| formula | symmetry | case | theory | remark | magnetic moment [μB per atom] | observed |
|---|---|---|---|---|---|---|
| Ca5Ni17Ge8 | Amm2 | - | PBE | - | 0.0 | - |
| Zr6MnTe2 | P-62m | -1.5% biaxial strain parallel to (10-10) | PBE | - | 0.1 | - |
| LaCrTeO6 | P-31c | - | PBEsol | - | 0.3 | - |
| MoFeCu2 | Pmmm | lattice fixed to that of MoFePt2 | PBEsol | - | 0.0 | - |
| Fe5TiO8 | R-3m | - | PBE | not the ground state; doubtful | 1.6 | - |
| PdNi | Fd-3m | - | LDA | - | 0.5 | - |
| rhombohedral BiFeO3 | R3c | +1% uniaxial strain along [0001] | PBEsol | - | 0.0 | BiFeO3 (perovskite): saturation moment per atom = 0.01 μB (in a saturating field, 5 K, weak ferromagnetism of canted antiferromagnet, epitaxial film, SQUID magnetometry) |
| Mn5B2Si | I4/mcm | - | WC | - | 1.0 | saturation moment per atom = 0.7664 μB (polycrystal, 5 K, SQUID magnetometry) |
| CoPt2Ni | Pmmm | ε_biax = +3% in the (100) plane, all other strains zero | PBEsol | - | 0.8 | - |
| CdCoO2 | P4/mmm | - | rev-vdW-DF2 | - | 0.4 | - |
| RuNiAg2 | P4/mmm | - | RPBE | - | 0.5 | - |
| FeSi2 | Fmmm | - | RPBE | - | 0.0 | - |
| LiVF4 | I41/a | moments aligned ferromagnetically | revPBE | - | 0.3 | - |
| CoNi3 | R-3m | +1.5% biaxial strain in the (0001) plane | PBEsol | - | 0.9 | unstrained Co0.25Ni0.75 (alloy, Fm-3m): saturation moment per atom = 0.89 μB |
| B20 MnSi | P213 | +1.6% [111] uniaxial strain, lateral dimensions fixed | r2SCAN | doubtful: the run may have ended in a false, metastable or unconverged electronic or spin state | 1.0 | unstrained MnSi (P213): saturation moment per atom = 0.2 μB (magnetization measurement) |
| Cr2OTeBr2 | Pmm2 | - | PBEsol | - | 1.1 | - |